DFT results

vdW-DF-cx run on HgSnSeTe in P4/mmm, No. 123 finished: formation energy = -0.34 eV/atom
SevenNet-0 (machine-learned potential) run on ordered GeS0.25Se0.375Te0.375 in Pmm2, No. 25 finished: formation energy = -0.15 eV/atom
PBEsol run on MgLu in Pm-3m, No. 221, at the lattice parameters of MgDy finished: DOS within ~0.2 eV of EF = 1.117 states/eV per atom, mean Fermi velocity ⟨vF⟩ = 4.018 10⁵ m/s
PBEsol run on CaAu2Si2 in I4/mmm, No. 139, under an applied pressure of 6 GPa finished: DOS within ~0.2 eV of EF = 0.256 states/eV per atom
PBEsol run on VSnS4 in Cmmm, No. 65, at the lattice parameters of NbSnS4 finished: net magnetic moment μ = 0.17 μ_B/atom
PBEsol run on TaV2C3 in P-6m2 finished: volume per atom = 11.3 Å³ per atom
AM05 run on ThAl in Cmcm, No. 63 finished: formation energy = -0.28 eV/atom
vdW-DF-cx run on LiYAgP2 in Pmmm, No. 47, +2% uniaxial strain parallel to [010] finished: volume per atom = 17.3 Å³ per atom
r2SCAN run on TiVGe4 in F222 finished: volume per atom = 15.2 Å³ per atom
PBEsol run on RuFeCoSi in F-43m finished: DOS within ~0.2 eV of EF = 0.538 states/eV per atom, mean Fermi velocity ⟨vF⟩ = 3.000 10⁵ m/s, spin polarization near the Fermi level = -40.78 %, highest spin moment of any atom = 2.773 μ_B
PBE run on NbWSe4 in Cm, No. 8 finished: DOS within ~0.2 eV of EF = 0.500 states/eV per atom
SCAN run on ZrMn6Al3As3 in P-6m2, No. 187, +4.5% biaxial strain parallel to (0001) finished: DOS within ~0.4 eV of EF = 0.451 states/eV per atom, spin polarization near the Fermi level = -16.47 %, highest spin moment of any atom = 2.552 μ_B
PBEsol run on KLaHf2O6 in I-42m, No. 121 finished: formation energy = -3.38 eV/atom
PBE run on ordered HgS0.5Se0.5 in P-4m2, No. 115, +1% biaxial strain parallel to (001), zero out-of-plane strain finished: strain energy per atom = 1.642 meV per atom, half-trace of the in-plane stress tensor (compression negative) = 0.924 GPa
PBEsol run on PbCo2CO in Fmmm, No. 69 finished: DOS within ~0.2 eV of EF = 0.505 states/eV per atom, spin polarization near the Fermi level = -0.45 %, highest spin moment of any atom = 0.056 μ_B
PET-MAD-S 1.6+D3(BJ) (machine-learned potential) run on PtS2 (platinum disulfide) in P-3m1, No. 164, -1.6% uniaxial strain parallel to [1-100] (remark: doubtful: it relaxed to a cell whose proportions differ from the given one's by over 8%) finished: volume per atom = 18.5 Å³ per atom; vs lab value: unstrained PtS2 (P-3m1): volume 18.26 Å³/atom (diffraction)
PBEsol run on ordered Ba0.5Sr0.5TiO3 in R3m, No. 160, +2% biaxial strain parallel to (0001) finished: unit-cell parameter a = 5.696 angstrom, lattice constant c = 13.61 angstrom, ρ = 5.427 g cm⁻³, avg. NN distance rNN = 2.054 angstrom, minimum distance from Ti to its nearest neighbors = 1.887 angstrom, maximum first-shell bond length around titanium = 2.117 angstrom
GFN1-xTB (tight binding) run on δ′-dititanium nitride finished: volume per atom = 12.2 Å³ per atom; vs lab value: volume 12.58 Å³/atom (diffraction)
LDA run on ordered In0.5Al0.5N in P3m1, No. 156 finished: lowest optical phonon frequency at Γ (imaginary shown as negative) = 145.5 cm^-1
PBEsol run on ordered AlP0.5As0.5 in Pmn2_1, No. 31 finished: formation energy = -0.50 eV/atom
GFN1-xTB (tight binding) run on Al3P2As in P3m1, No. 156, +0.75% biaxial strain parallel to (10-10) finished: lowest optical phonon frequency at Γ (imaginary shown as negative) = 60.70 cm^-1
PBE run on Zn2HfGeO6 in R3, No. 146 finished: CBM effective mass = 0.30 m_e
LDA run on HfReS2Se2 in P-6m2, No. 187 finished: volume per atom = 20.1 Å³ per atom
PET-OMAD-S (machine-learned potential) run on WC in P63mc finished: formation energy = 0.54 eV/atom; vs lab value: WC (P-6m2): formation enthalpy -40.47 kJ/mol (298.15 K)